How well do first-principles methods describe SmMgPt (P-62m)?

### Volume
| source | value | notes |
|---|---|---|
| DFT (r2SCAN) | 21.95 Å³/atom | calculated |
| DFT (PBE) | 22.31 Å³/atom | calculated |
| experiment | 21.82 Å³/atom | diffraction |